Al2As6GaIn3 (Cm), neutral aluminum on the indium site (site 1 of 3), 36 atoms/cell by OFR2 => calculated maximum bandgap in the neighbourhood of the Fermi energy 0.623 eV, calculated electronic gap between occupied and empty levels 0.623 eV
C2NaO2 (P21/c) by DFT-r2SCAN => calculated maximum bandgap in the neighbourhood of the Fermi energy 2.896 eV, calculated electronic gap between occupied and empty levels 2.896 eV
C2K2MgO6 (R-3m), silver substituting for magnesium, 1 in every 4 substituted by DFT-HSE06 => calculated maximum bandgap in the neighbourhood of the Fermi energy 5.147 eV, calculated electronic gap between occupied and empty levels 0.503 eV, M_tot per cell 1 μ_B, largest local spin magnetic moment μ_spin 0.511 μ_B
FeMn2O6Ta (R3) by DFT-PBEsol => calculated maximum bandgap in the neighbourhood of the Fermi energy 0.203 eV, calculated electronic gap between occupied and empty levels 0.203 eV
Cd2Zn4S3Se3 (Pm), Au substituting for Zn (site 1 of 4), 1 in 8 by DFT-HSE06 => calculated maximum bandgap in the neighbourhood of the Fermi energy 1.501 eV, calculated electronic gap between occupied and empty levels 0.000 eV
As2In5NP2 (Cm), neutral native indium interstitial, 30 atoms/cell by DFT-r2SCAN => calculated maximum bandgap in the neighbourhood of the Fermi energy 0.278 eV, calculated electronic gap between occupied and empty levels 0.000 eV
ordered Cd0.5Zn0.5S0.5Se0.5 (R3m) by v2-sregTM => calculated maximum bandgap in the neighbourhood of the Fermi energy 0.811 eV, calculated electronic gap between occupied and empty levels 0.811 eV; vs measured: Cd0.5Zn0.5S0.5Se0.5 (wurtzite, P63mc): band gap = 2.45 eV (film, 300 K, optical transmission)
Cd2HgS6Zn3 (P3m1), neutral mercury on the zinc site (site 2 of 3), 36 atoms/cell by RS-DDH => calculated maximum bandgap in the neighbourhood of the Fermi energy 1.919 eV, calculated electronic gap between occupied and empty levels 1.919 eV